## WSSe (R3m), freestanding sheet, thickness of 3 layers
DFT (LDA) results
calculated minimum vertical band gap: 0.755 eV
expt.: WSSe (alloy, P63/mmc): optical gap = 1.77 eV (1 layer, micro-photoluminescence peak)

## (100)-oriented aluminum tantalate surface (C2/m), t_film = 17.4 Å
DFT-PBEsol results
VBM depth below vacuum: 7.6 eV

## B1 barium selenide
DFT-PBE results
calculated bandgap: 1.9 eV
expt.: band gap = 3.42 eV (NaCl structure, 2 K, indirect, X-Gamma)

## K2MgCrF6 (I4/mmm)
PET-OMat-S (machine-learned potential) results
isotropic shear modulus μ (Hill approximation): 32.36 GPa
modulus of elasticity (Hill average): 81.90 GPa
ω_max(Γ) of the simulation cell: 499.4 cm^-1
Poisson's ratio (Hill): 0.265
polycrystalline longitudinal elastic wave velocity v_l: 5.722 km/s
transverse acoustic velocity v_T in polycrystalline form: 3.234 km/s

## (100)-oriented alpha-cristobalite silica surface (P41212), t_film = 5.1 Å
HSE06@PBE results
calculated minimum vertical band gap: 7.584 eV
expt.: bulk SiO2 (P42/mnm): optical gap = 8.75 eV (single crystal, 290 K, optical absorption threshold)

## (11-20)-oriented Si3CGe2 surface (P3m1), t_film = 5.4 Å
DFT (LDA) results
calculated bandgap: 0.0 eV

## Sc2O3 (R-3c)
DFT-PBE results
calculated bandgap: 4.2 eV
expt.: Sc2O3 (cubic, Ia-3): band gap = 6.0 eV

## SnGeSi2O8 (C2), neutral germanium-on-silicon antisite, supercell size: 24 atoms
DFT-PBEsol results
average nearest-neighbor outward relaxation at the defect site: 0.121 Å
largest host-atom relaxation distance: 0.148 Å

## strontium hexaboride (Pm-3m), sodium on the strontium site, on 1 of 8 sublattice sites
DFT-PBEsol results
remark: doubtful
ΔE_sub: 2.9 eV

## TaW2ZrSe8 (Pmm2)
PBE+D3(BJ) results
electronic DOS in a window of about ±0.4 eV centered on the Fermi energy: 0.500 states/eV per atom

## CsCdIBr2 (P4/mmm)
DFT (LDA) results
atomic volume: 35 Å³/atom

## Mg4AsBr3Cl2 (P-62m)
DFT-r2SCAN results
remark: doubtful
harmonic mean of the directional hole effective masses: 3.022 m_e

## HZO (P-4m2)
DFT-PBEsol results
conduction-band effective mass: 0.81 m_e

## ScAl5In2N8 (P2/m)
DFT-PBEsol results
conduction-band effective mass: 0.50 m_e

## Mn2NiAg (P4/mmm)
DFT-PBE results
formation enthalpy: 0.1 eV atom⁻¹

## (110)-oriented CsSc3Au2Te6 surface (C2/m), t_film = 12.0 Å
optB88-vdW results
VBM depth below vacuum: 4.9 eV

## Heusler NbRu2Al, neutral vacancy on the ruthenium sublattice, supercell size: 32 atoms
DFT-r2SCAN results
average nearest-neighbor outward relaxation at the defect site: -0.059 Å
largest host-atom relaxation distance: 0.087 Å

## MgAg (R-3m)
DFT-PBE results
remark: doubtful
average band velocity magnitude at E_F: 11.17 10⁵ m/s

## (11-20)-oriented GeSi3C3Sn surface (P3m1), t_film = 5.1 Å
DFT-r2SCAN results
electronic DOS in a window of about ±0.2 eV centered on the Fermi energy: 0.354 states/eV per atom

## AlGa2Se2S, freestanding sheet
PET-OMat-S (machine-learned potential) results
alloy formation energy referenced to the corresponding Ga3Se2S and Al3Se2S sheets: 0.399 meV per atom

## NiAg3 (P4/mmm)
DFT-PBE results
average band velocity magnitude at E_F: 5.358 10⁵ m/s

## K2NiF4-type Ba2RuO4 (I4/mmm), (001) surface, 6.8 Å film
DFT-PBE results
net magnetization: 0.3 Bohr magnetons per atom

## rock-salt MgSe (Fm-3m), (001) surface, 13.6 Å film
PW91 results
remark: doubtful: it includes the strain energy of another functional's geometry
surface formation energy: 0.4 J/m^2

## (11-20)-oriented Pb2SSe surface (R-3m), t_film = 6.4 Å
DFT-PBE results
workfunction: 4.1 eV

## (100)-oriented Ta2WMo2 surface (C2/m), t_film = 19.4 Å
DFT-r2SCAN results
remark: doubtful: it includes the strain energy of another functional's geometry
surface formation energy: 3.1 J/m^2

## alpha-PbO (P4/nmm), sheet, 2 layers
HSE06@PBE results
calculated bandgap: 2.9 eV
expt.: bulk PbO (α-PbO litharge, tetragonal, P4/nmm): band gap = 1.92 eV

## AlB2-type HfB2 (P6/mmm)
DFT-r2SCAN results
lattice parameter a: 3.134 Å
unit-cell parameter c: 3.478 Å
expt.: a = 3.141 Å (hexagonal)

## Nb3Mo3Al2C4 (P-3m1)
DFT-r2SCAN results
formation enthalpy: -0.4 eV atom⁻¹

## HfZrTiSe6 (P312)
DFT (LDA) results
remark: doubtful
electronic DOS in a window of about ±0.2 eV centered on the Fermi energy: 0.191 states/eV per atom

## MnFeP2Te6 (R3)
rVV10 results
remark: doubtful
net magnetization: 0.2 Bohr magnetons per atom

## Sb4Se3Te3 (Pm), germanium on the antimony site (site 5 of 8), on 1 of 16 sublattice sites
PBEsol+D3 results
calculated largest energy gap near the Fermi level: 0.322 eV
calculated energy gap between occupied and unoccupied states: 0.000 eV
expt.: undoped Sb2Se1.5Te1.5 (alloy): optical gap = 0.09 eV (optical properties)

## (110)-oriented face-centered cubic titanium surface, t_film = 10.0 Å
DFT-PBEsol results
electronic DOS in a window of about ±0.2 eV centered on the Fermi energy: 1.636 states/eV per atom